DFT results

Neutral V_{Pt} in H4 Pt1 Sr2 in I4/mmm (calculated in a cell of 35 atoms) was studied in B3LYP, where its calculated widest gap near the Fermi level equals 2.691 eV and its calculated gap between filled and empty levels equals 2.691 eV. Within DFT-r2SCAN, neutral V_{N} (site 2 of 8) in Al6 In1 N8 Y1 in Pm (calculated in a cell of 32 atoms) is found to have a calculated widest gap near the Fermi level of 1.739 eV and a calculated gap between filled and empty levels of 0.100 eV. Neutral V_{C} in C1 Se1 Y2 in P6_3/mmc (calculated in a cell of 32 atoms) was studied in DFT-HSE06 (remark: doubtful: the k-mesh, or the interpolation on it, may be too coarse), where its calculated widest gap near the Fermi level equals 0.450 eV. Mn substituting for Nb in Ba2LaNbO6 in C2/m (1 in 4) was studied in DFT-HSE06, where its calculated widest gap near the Fermi level equals 2.911 eV, its calculated gap between filled and empty levels equals 0.524 eV, its net spin moment of the cell equals 2 μB and its largest spin moment on one atom equals 2.668 μB. Within DFT-HSE06, C_{O} (next to 2 Ga and 1 Ta) in wolframite-type GaTaO4 (doped with 3.12% carbon) is found to have a calculated widest gap near the Fermi level of 3.192 eV and a calculated gap between filled and empty levels of 3.192 eV. Measurements on undoped GaTaO4 (P2/c) find a band gap of 4.61 eV (powder, diffuse reflectance). Within DFT-HSE06, neutral V_{Mg} (site 2 of 2) in Mg2 S7 Se1 Zn6 in Cm (calculated in a cell of 32 atoms) is found to have a calculated widest gap near the Fermi level of 2.553 eV, a net spin moment of the cell of 2 μB and a largest spin moment on one atom of 0.412 μB. Cl_{Br} in Br6 Mg1 Rb1 Sb1 in P312 (doped with 16.7% chlorine) was studied in DFT-HSE06, where its calculated widest gap near the Fermi level equals 3.857 eV and its calculated gap between filled and empty levels equals 3.857 eV. Within DD-RSH-CAM, neutral V_{Se} in Mg1 Pb3 S3 Se1 in R3m (calculated in a cell of 32 atoms) is found to have a calculated widest gap near the Fermi level of 0.667 eV and a calculated gap between filled and empty levels of 0.667 eV. Within rVV10, alpha-GeSe in Pnma is found to have a calculated widest gap near the Fermi level of 0.843 eV and a calculated gap between filled and empty levels of 0.843 eV. Experiment gives it a band gap of 1.16 eV (orthorhombic). Within DFT (LDA), Ga2 In3 N6 Sc1 in P3m1 is found to have a calculated widest gap near the Fermi level of 0.709 eV and a calculated gap between filled and empty levels of 0.709 eV. Neutral V_{Te} in N2 Rb2 Te1 in C2/c (calculated in a cell of 30 atoms) was studied in DFT-r2SCAN, where its calculated widest gap near the Fermi level equals 1.658 eV and its calculated gap between filled and empty levels equals 0.055 eV. Cu10In5B5AsS19 in P1 was studied in TPSSh, where its calculated widest gap near the Fermi level equals 1.188 eV, its calculated gap between filled and empty levels equals 0.458 eV and its largest spin moment on one atom equals 0.184 μB. Neutral V_{P} (site 1 of 2) in ordered InP0.75As0.25 in P-4m2 (calculated in a cell of 32 atoms) was studied in DFT-HSE06, where its calculated widest gap near the Fermi level equals 0.661 eV and its calculated gap between filled and empty levels equals 0.000 eV. Within DFT-r2SCAN, Al_{Sn} in S4 Sn1 Ti1 in P222_1 (1 of 4 replaced) is found to have a calculated widest gap near the Fermi level of 1.061 eV and a calculated gap between filled and empty levels of 0.668 eV. Within DFT (LDA), Ta_{Zn} in rock-salt ZnO in Fm-3m (1 of 27 replaced) is found to have a calculated widest gap near the Fermi level of 0.955 eV and a calculated gap between filled and empty levels of 0.000 eV. Experiment gives undoped ZnO (hexagonal, P63mc) a band gap of 3.3 eV. Within DFT-HSE06, Ca_{Te} in alpha-TeO2 in P4_12_12 (1 of 8 replaced) is found to have a calculated widest gap near the Fermi level of 2.953 eV and a calculated gap between filled and empty levels of 2.953 eV. In the lab, TeO2 (P41212) shows an optical gap of 3.69 eV (from a Tauc plot for an indirect gap, at room temperature, by diffuse reflectance, on a powder).